{"formula": "InGa₂PAs₂", "sg": "P3m1, trigonal", "xc": "r2SCAN+D3(BJ)", "volume per atom [Å³/atom]": 23.4}
{"formula": "Ba₃HfNb₂O₉", "sg": "P4/mmm, tetragonal", "xc": "DFT-PBE", "volume per atom [Å³/atom]": 14.2}
{"formula": "stannite Cu₂HgSiTe₄", "sg": "I4̄2m, tetragonal", "case": "+0.75% [110] uniaxial strain", "xc": "DFT-PBE", "volume per atom [Å³/atom]": 29.1}
{"formula": "B1 lithium hydride", "xc": "PBE+D3(BJ)", "volume per atom [Å³/atom]": 7.4, "measured": "volume = 8.16 Å³/atom (diffraction)"}
{"formula": "V", "sg": "Im-3m", "xc": "DFT-PBE", "volume per atom [Å³/atom]": 13.6, "measured": "volume = 13.73 Å³/atom (diffraction)"}
{"formula": "Al3GaN4", "sg": "Pm-3m", "case": "+0.75% biaxial strain in the (001) plane", "xc": "LAK", "volume per atom [Å³/atom]": 8.7}
{"formula": "Ti₃CN₂", "sg": "Immm, orthorhombic", "xc": "DFT-PBEsol", "volume per atom [Å³/atom]": 9.5}
{"formula": "Lu₃Ni₂Sn₂", "sg": "Pbcm, orthorhombic", "xc": "DFT-PBE", "volume per atom [Å³/atom]": 21.0}
{"formula": "2H-silicon carbide", "sg": "P6₃mc, hexagonal", "case": "wurtzite-type initial configuration", "xc": "PBE+D3", "volume per atom [Å³/atom]": 10.4, "measured": "volume = 10.34 Å³/atom (diffraction)"}
{"formula": "LuNbO4", "sg": "Cmmm", "xc": "MACE-MPA-0 (machine-learned potential)", "volume per atom [Å³/atom]": 13.1}
{"formula": "ordered AlP₀.₂₅As₀.₇₅", "sg": "Pc, monoclinic", "xc": "DFT (LDA)", "volume per atom [Å³/atom]": 21.7}
{"formula": "TiNbN₂", "sg": "P4/mmm, tetragonal", "xc": "RPBE", "volume per atom [Å³/atom]": 10.5}
{"formula": "Ru₇Ir₃", "sg": "P6̄m2, hexagonal", "xc": "DFT-r2SCAN", "volume per atom [Å³/atom]": 13.8}
{"formula": "FeSi-type cobalt monogermanide", "case": "at 8 GPa", "xc": "DFT-PBEsol", "volume per atom [Å³/atom]": 11.4}
{"formula": "LiInSe₂ (LISe)", "sg": "P4̄m2, tetragonal", "xc": "WC", "volume per atom [Å³/atom]": 25.7}
{"formula": "InGaPAs", "sg": "P3m1", "case": "-0.8% biaxial strain in the (0001) plane", "xc": "MACE-MPA-0 (machine-learned potential)", "volume per atom [Å³/atom]": 25.0}
{"formula": "Pb₂ZrTiO₆ (PZT 50/50)", "sg": "Pmm2, orthorhombic", "xc": "DFT-PBEsol", "volume per atom [Å³/atom]": 13.6}
{"formula": "Pd₂GeBi", "sg": "Cm, monoclinic", "case": "+1% [100] uniaxial strain", "xc": "PET-MAD-S 1.6 (machine-learned potential)", "volume per atom [Å³/atom]": 19.5}
{"formula": "Cu₂InAlTe₄", "sg": "I4̄, tetragonal", "case": "-1.2% [110] uniaxial strain", "xc": "PET-OMAD-S (machine-learned potential)", "volume per atom [Å³/atom]": 28.2}
{"formula": "ordered Ge₀.₁₂₅Si₀.₈₇₅", "sg": "R3m, rhombohedral", "xc": "Tersoff (force field)", "volume per atom [Å³/atom]": 20.3}
{"formula": "Ca₂WMoO₈", "sg": "C2, monoclinic", "case": "-3.6% [010] uniaxial strain", "xc": "DFT-PBE", "volume per atom [Å³/atom]": 14.0}
{"formula": "ordered Ga₁.₅Al₀.₅O₃", "sg": "R3, rhombohedral", "xc": "GFN1-xTB (tight binding)", "volume per atom [Å³/atom]": 10.3}
{"formula": "MgZn₃Se₂Te₂", "sg": "Pm, monoclinic", "xc": "DFT-PBEsol", "volume per atom [Å³/atom]": 26.1}
{"formula": "galena (lead sulphide)", "xc": "DFT-PBEsol", "volume per atom [Å³/atom]": 25.6, "measured": "volume = 26.06 Å³/atom (250 K, diffraction)"}